We ran vdW-DF-cx on 1T-germanium(II) iodide and found that its calculated min. direct gap is 1.89 eV. Measurements on GeI2 (P-3m1) find a band gap of 2.59 eV (optical measurement).

We ran AM05 on Heusler GaMn2V and found that its net magnetic moment μ is 0.5 Bohr magnetons per atom. In experiments on it, the saturation moment per atom is 0.45 μB (polycrystal, 5 K, SQUID VSM magnetisation).